First-principles data

L11 CuNi, (10-10)-oriented surface, 5.0 Å thick by GGA-PBEsol → average nearest-neighbor distance 2.405 Å, geometric slab thickness excluding atomic radii 4.194 Å, separation of the closest pair of atoms 2.354 Å
vacancy-ordered double perovskite PtCs2I6 by GGA-PBEsol → lattice parameter along the a axis 11.29 Å, calculated density 5.641 g/cm3, average nearest-neighbor distance 2.976 Å, avg. distance from Cs to its 12 NNs 3.994 Å; vs experiment: a = 11.158 Å (diffraction)
Al2CuNi (P4/mmm), (1 1 0)-oriented surface, 6.1 Å thick by r²SCAN → surface formation energy 1.48 J/m^2
PbSnSTe (Pmmn) by PET-MAD-S 1.6 (machine-learned potential) → ΔEf -0.46 eV per atom
W2GeSi (P-6m2), (11-20)-oriented surface, 7.8 Å thick by r²SCAN → surface formation energy 2.42 J/m^2
PdPtSe4 (P21/c), Cu incorporated on the Pd sublattice, 1 in every 4 substituted by rev-vdW-DF2 (remark: doubtful) → lattice constant c 7.381 Å, average bond length at the dopant site (4 nearest neighbors) 2.490 Å
MoSeTe (P-6m2), Cr incorporated on the Mo sublattice (next to 3 Se and 3 Te), doped with 25% chromium by TASK (remark: doubtful) → calculated gap between the highest occupied and lowest unoccupied levels 0.040 eV
PtHgIn (P3m1) by optB86b-vdW → DOS within ~0.4 eV of EF 0.376 states/eV per atom
MgGa3 (P63/mmc), neutral Mg-on-Ga antisite, 24-atom cell, Mg-rich by PET-MAD-S 1.6 (machine-learned potential) → E_f -0.51 eV
Ga7Te10 (R32) by PBE+D4 → calculated largest energy gap near the Fermi level 0.894 eV, calculated gap between the highest occupied and lowest unoccupied levels 0.894 eV
Sn3Ge7 (Cm), neutral vacancy on the Ge sublattice (site 2 of 7), 30-atom host supercell by GGA-PBEsol → DOS within ~0.4 eV of EF 0.250 states/eV per atom
InBAsBi (R3m), Se incorporated on the Bi sublattice, doped with 14.3% selenium by r²SCAN (remark: doubtful) → DOS within ~0.4 eV of EF 0.132 states/eV per atom
BiRuY (F-43m) by MACE-MPA-0 (machine-learned potential) → atomic volume 24.7 Å3/atom
NaNO2 (Imm2), (1 0 0)-oriented surface, 7.1 Å thick by HSE06@PBE → calculated min. direct gap 4.590 eV; vs experiment: bulk NaNO2 (Imm2): optical gap 3.14 eV (293 K)
AgNa2Sb (Cmcm) by LDA → ΔEf -0.36 eV per atom
PdZnMg2 (Fm-3m), (1 1 0)-oriented surface, 11.4 Å thick by r²SCAN → DOS within ~0.2 eV of EF 0.373 states/eV per atom